Simulation summary

## α-GeTe (R3m)
HSE06@PBE results
computed bandgap energy: 0.7 eV
experiment: band gap 0.6 eV (distorted rock salt)

## trigonal GaAlN2 (P3m1, trigonal), (10-10) in-plane biaxial strain of -2.4%, no out-of-plane cell relaxation
HSE06@PBE results
computed bandgap energy: 4.2 eV

## tetragonal Pb2BiNbO6 (P4/mmm, tetragonal)
HSE results
computed bandgap energy: 0.0 eV

## trigonal germanium carbide (GeC) (P3m1, trigonal), ε_biax = -4.5% in the (0001) plane
GW (G0W0@PBEsol) results
computed bandgap energy: 2.3 eV

## rhombohedral lithium niobate (R3c, rhombohedral), ε_biax = -1.5% in the (0001) plane
HSE06@PBE results
computed bandgap energy: 5.5 eV
experiment: unstrained LiNbO3 (trigonal, R3c): band gap 4.0 eV

## trigonal Sn2GeSi (P3m1, trigonal), +3% [0001] uniaxial strain, lateral dimensions fixed
GGA-PBE results
computed bandgap energy: 0.0 eV

## Lu2GaAlO6 (R3)
MS2 results
computed bandgap energy: 4.4 eV

## orthorhombic titanium dioxide (TiO2) (Pbcn, orthorhombic), cell parameters taken from SnO2
r2SCANh results
computed bandgap energy: 3.3 eV
experiment: TiO2 (Pbcn): band gap 3.18 eV (powder, nanostructure, valence-loss EELS and UV-VIS diffuse reflectance)

## monoclinic Ge4Si3C (Pm, monoclinic)
LDA results
computed bandgap energy: 0.0 eV

## rhombohedral Ga4InN5 (R-3m, rhombohedral), ε_biax = -1% in the (0001) plane
HSEsol results
computed bandgap energy: 1.8 eV
experiment: Ga4InN5 (alloy, P63mc): band gap 2.58 eV (film, 51 nm, band-edge photoluminescence peak)

## monoclinic HfSSe (P2/m, monoclinic), ε_[001] = +1%, uniaxial
HSE06@PBE results
computed bandgap energy: 1.2 eV

## tetragonal In2PAs (P-4m2, tetragonal), [110]–[001] shear strain: +3.6%
mBJ results
computed bandgap energy: 1.0 eV